First-principles data

crystal; symmetry; system; functional; result; experimental value
Y₂CoBiAs; No. 194; -; PBE; "lattice constant a 4.447 Å; lattice constant c 13.53 Å"; -
orthorhombic lanthanum indate; No. 62; +2% biaxial strain parallel to (001); PBE; "lattice constant a 6.131 Å; lattice constant b 8.513 Å; lattice constant c 5.659 Å; density 6.784 g/cm³; mean distance to the nearest neighbour 2.238 Å; shortest distance from In to its first shell of neighbours 2.187 Å"; LaInO3 (Pnma): a = 5.933, b = 8.22, c = 5.712 Å (powder XRD, on the paper's own axes)
Ga4PSb3; Amm2; -; PBE; "lattice constant a 4.275 Å; lattice constant b 8.554 Å; lattice constant c 12.09 Å; density 5.073 g/cm³; mean distance to the nearest neighbour 2.546 Å"; -
KMo₂AgC₂; No. 187; -0.75% [0001] uniaxial strain; PBE; "lattice constant a 3.161 Å; lattice constant c 10.88 Å; density 6.400 g/cm³; mean distance to the nearest neighbour 2.319 Å; shortest distance from K to its first shell of neighbours 2.896 Å; longest distance from K to its first shell of neighbours 3.161 Å"; -
Ni4GeSi; Pmn21; +2% uniaxial strain along [010]; PBEsol; "lattice constant a 3.715 Å; lattice constant b 5.096 Å; lattice constant c 7.055 Å; density 8.342 g/cm³; mean distance to the nearest neighbour 2.323 Å; shortest distance from Ge to its first shell of neighbours 2.314 Å"; -
La₃YAl₄O₁₂; No. 229; external pressure of 3 GPa; PBEsol; "lattice constant a 7.461 Å; density 6.440 g/cm³; mean distance to the nearest neighbour 2.019 Å; shortest distance from O to its first shell of neighbours 1.866 Å; longest distance from O to its first shell of neighbours 1.866 Å; change in volume -1.376 %"; -
Li₃Cr₂Zn₃; No. 99; +0.5% biaxial strain parallel to (001); PBE; "lattice constant a 4.018 Å; lattice constant c 7.857 Å; density 4.203 g/cm³; mean distance to the nearest neighbour 2.730 Å; shortest distance from Zn to its first shell of neighbours 2.687 Å; longest distance from Zn to its first shell of neighbours 2.842 Å"; -
InGa4P2Sb3; R3m; +1.5% biaxial strain in the (0001) plane; PBEsol; "lattice constant a 4.260 Å; lattice constant c 51.06 Å; density 5.096 g/cm³; mean distance to the nearest neighbour 2.506 Å; shortest distance from In to its first shell of neighbours 2.587 Å; longest distance from In to its first shell of neighbours 2.824 Å"; -
BiRuO₃; No. 161; -; PBEsol; "lattice constant a 5.735 Å; lattice constant c 12.41 Å; density 10.09 g/cm³; mean distance to the nearest neighbour 2.098 Å"; -
hafnium titanate; No. 4; -; r2SCAN; "lattice constant a 4.957 Å; lattice constant b 5.032 Å; lattice constant c 5.134 Å; density 7.635 g/cm³; mean distance to the nearest neighbour 1.989 Å; β of the conventional cell 99.43 °"; HfTiO4 (Pbcn): density = 7.21 g/cm³
fluorite-type CoSi2; Fm-3m; -; PBEsol; "lattice constant a 5.312 Å; density 5.100 g/cm³; mean distance to the nearest neighbour 2.300 Å; shortest distance from Co to its first shell of neighbours 2.300 Å; longest distance from Co to its first shell of neighbours 2.300 Å"; a = 5.364 Å (cubic), density = 4.9 g/cm³ (cubic, 298 K)
KLiTe; No. 129; +1% biaxial strain parallel to (001); PBE; "lattice constant a 4.892 Å; lattice constant c 7.694 Å; density 3.132 g/cm³; mean distance to the nearest neighbour 3.102 Å; shortest distance from K to its first shell of neighbours 3.545 Å; longest distance from K to its first shell of neighbours 3.614 Å"; unstrained KLiTe (P4/nmm): a = 4.839, c = 7.717 Å (diffraction)
Sn2SeTe; Amm2; -3% biaxial strain in the (001) plane; rev-vdW-DF2; "lattice constant a 4.312 Å; lattice constant b 4.262 Å; lattice constant c 12.16 Å; density 6.599 g/cm³; mean distance to the nearest neighbour 2.868 Å; shortest distance from Te to its first shell of neighbours 2.989 Å"; -
CeTi₂Ga₂Sb; No. 99; external pressure of 2 GPa; PBE; "lattice constant a 4.054 Å; lattice constant c 7.664 Å; density 6.554 g/cm³; mean distance to the nearest neighbour 2.765 Å; shortest distance from Sb to its first shell of neighbours 2.907 Å; longest distance from Sb to its first shell of neighbours 3.096 Å"; -
YSc4InN6; C2/m; +1.6% biaxial strain in the (001) plane; r2SCAN; "lattice constant a 5.717 Å; lattice constant b 9.981 Å; lattice constant c 5.593 Å; density 5.167 g/cm³; mean distance to the nearest neighbour 2.259 Å; shortest distance from Y to its first shell of neighbours 2.325 Å"; -
YCuCoP₂; No. 119; -4.5% [001] uniaxial strain; PBE; "lattice constant a 3.922 Å; lattice constant c 9.234 Å; density 6.391 g/cm³; mean distance to the nearest neighbour 2.424 Å; shortest distance from Y to its first shell of neighbours 2.998 Å; longest distance from Y to its first shell of neighbours 3.029 Å"; -
Ga₂SiTe; No. 156; -; PBE+D3(BJ); "lattice constant a 4.150 Å; lattice constant c 6.927 Å; density 4.744 g/cm³; mean distance to the nearest neighbour 2.493 Å; shortest distance from Te to its first shell of neighbours 2.728 Å; longest distance from Te to its first shell of neighbours 2.859 Å"; -
MoPt2-type VNi₂; -; +1.5% [100] uniaxial strain; PBEsol; "lattice constant a 2.535 Å; lattice constant b 3.477 Å; lattice constant c 7.519 Å; density 8.438 g/cm³; mean distance to the nearest neighbour 2.486 Å; shortest distance from V to its first shell of neighbours 2.493 Å"; VNi2 (Immm): a = 2.559, b = 3.549, c = 7.641 Å (diffraction, on the paper's own axes)
PtNi3Ge4; Pm; -; PBEsol; "lattice constant a 5.422 Å; lattice constant b 3.503 Å; lattice constant c 5.861 Å; density 9.869 g/cm³; mean distance to the nearest neighbour 2.365 Å; β of the conventional cell 90.18 °"; -
In2Ga2AlAs5; R3m; R3m order with 29% unlike pairs; PBEsol; "lattice constant a 4.125 Å; lattice constant c 50.57 Å; density 5.151 g/cm³; mean distance to the nearest neighbour 2.484 Å"; -
Ge₄TeSe₃; No. 160; +2.4% [0001] uniaxial strain; PBEsol; "lattice constant a 7.938 Å; lattice constant c 10.32 Å; density 5.794 g/cm³; mean distance to the nearest neighbour 2.667 Å; shortest distance from Ge to its first shell of neighbours 2.645 Å; longest distance from Ge to its first shell of neighbours 3.105 Å"; -
HgCdSe₂; No. 156; external pressure of 1 GPa; PBE; "lattice constant a 4.373 Å; lattice constant c 7.143 Å; density 6.610 g/cm³; mean distance to the nearest neighbour 2.672 Å"; -
HfZrSi₂O₈; No. 119; -; PBEsol; "lattice constant a 6.584 Å; lattice constant c 5.962 Å; density 5.832 g/cm³; mean distance to the nearest neighbour 1.709 Å; shortest distance from Hf to its first shell of neighbours 2.111 Å; longest distance from Hf to its first shell of neighbours 2.247 Å"; -
W₃MoSe₈; No. 44; -1% biaxial strain parallel to (001); PBE+D3(BJ); "lattice constant a 3.248 Å; lattice constant b 25.28 Å; lattice constant c 5.697 Å; density 9.081 g/cm³; mean distance to the nearest neighbour 2.528 Å; shortest distance from W to its first shell of neighbours 2.528 Å"; -
chromium nitride; No. 139; -; PBE; "lattice constant a 2.931 Å; lattice constant c 4.117 Å; density 6.199 g/cm³; mean distance to the nearest neighbour 2.058 Å"; CrN (fcc, Fm-3m): density = 6.12 g/cm³
Sc₂RuBiO₆; No. 146; +0.75% biaxial strain parallel to (0001); PBE; "lattice constant a 5.519 Å; lattice constant c 14.61 Å; density 6.410 g/cm³; mean distance to the nearest neighbour 2.087 Å; shortest distance from Sc to its first shell of neighbours 2.066 Å; longest distance from Sc to its first shell of neighbours 2.260 Å"; -
Ti₅NbC₃N₃; No. 8; -; r2SCAN; "lattice constant a 10.13 Å; lattice constant b 3.048 Å; lattice constant c 8.646 Å; density 5.646 g/cm³; mean distance to the nearest neighbour 2.117 Å; β of the conventional cell 115.3 °"; -
SnSi₇Ge₈; No. 6; +2% biaxial strain parallel to (100); PBEsol; "lattice constant a 6.797 Å; lattice constant b 4.047 Å; lattice constant c 13.41 Å; density 4.108 g/cm³; mean distance to the nearest neighbour 2.423 Å; shortest distance from Si to its first shell of neighbours 2.368 Å"; -
CuSn₂ZnO₄; No. 44; external pressure of 3 GPa; r2SCAN+rVV10; "lattice constant a 5.340 Å; lattice constant b 5.438 Å; lattice constant c 8.349 Å; density 5.894 g/cm³; mean distance to the nearest neighbour 2.014 Å; mean distance from the Cu site to its 4 nearest neighbours 1.947 Å"; -
Pb₂SbVO₆; No. 25; -; PBEsol; "lattice constant a 4.049 Å; lattice constant b 7.983 Å; lattice constant c 4.092 Å; density 8.576 g/cm³; mean distance to the nearest neighbour 2.038 Å"; -
In₅GaAs₆; No. 115; external pressure of 1.5 GPa; r2SCAN; "lattice constant a 4.232 Å; lattice constant c 17.99 Å; density 5.635 g/cm³; mean distance to the nearest neighbour 2.583 Å; shortest distance from In to its first shell of neighbours 2.613 Å; longest distance from In to its first shell of neighbours 2.619 Å"; -
Hg3S2Te; C2; +3.6% biaxial strain in the (100) plane; PBE+D3(BJ); "lattice constant a 7.439 Å; lattice constant b 4.367 Å; lattice constant c 10.04 Å; density 8.084 g/cm³; mean distance to the nearest neighbour 2.456 Å; shortest distance from Hg to its first shell of neighbours 2.384 Å"; -